Task: estimate the r2SCAN meta-GGA result for V2PAsS6 in Cm, #8.
Answer: mean density of states in a window of roughly ±0.2 eV centred on E_F 0.473 states/eV per atom, spin polarisation in the vicinity of the Fermi level 99.84 % and largest single-site spin moment (m_max) 1.979 Bohr magnetons

Q: What does DFT-LDA give for Sb2AsClI2 in Pmc2_1, #26?
A: The E_form is -0.46 eV/atom.

Q: What does DFT (PBEsol) give for PdPt8Fe7 in Cmmm, #65?
A: The mean atomic volume is 13.6 Å3/atom.

Task: estimate the rSCAN result for CrTi2HfN4 in Pmmm.
Answer: mean density of states in a window of roughly ±0.2 eV centred on E_F 0.390 states/eV per atom, spin polarisation in the vicinity of the Fermi level -1.92 % and largest single-site spin moment (m_max) 2.548 Bohr magnetons

Task: estimate the DFT (PBEsol) result for Al3GaAs4 in Cm, #8 (ordered, space group Cm, 42% unlike pairs).
Answer: a-axis length 13.31 Å, b-axis lattice constant 4.015 Å, unit-cell parameter c 6.953 Å, ρ 4.087 g/cm^3 and mean nearest-neighbor separation 2.457 Å

Q: What does rSCAN give for TaAlSn2O6 in P4/mmm, #123?
A: The E_form is -2.35 eV/atom.

Q: What does Stillinger-Weber (force field) give for zinc-blende ZnSe in F-43m, #216?
A: The mean atomic volume is 22.8 Å3/atom.
In experiments on it, the volume is 22.55 Å³/atom (diffraction).

Q: What does DFT-LDA give for ScInAlN3 in C2/m (-3.6% biaxial strain in the (100) plane) (remark: doubtful)?
A: The electron effective mass is 0.90 m₀.